Simulation summary

formula; space group; system; theory; theoretical band gap [eV]; experimental value
CdI2-type hafnium diselenide; -; free-standing 2D crystal, 4 layers; HSE06@PBE; 1.1; bulk HfSe2 (P-3m1): band gap = 1.1 eV
(11-20)-oriented AlGaN2 surface; P3m1, trigonal; 6.3 Å film; PBE0@PBE; 4.3; -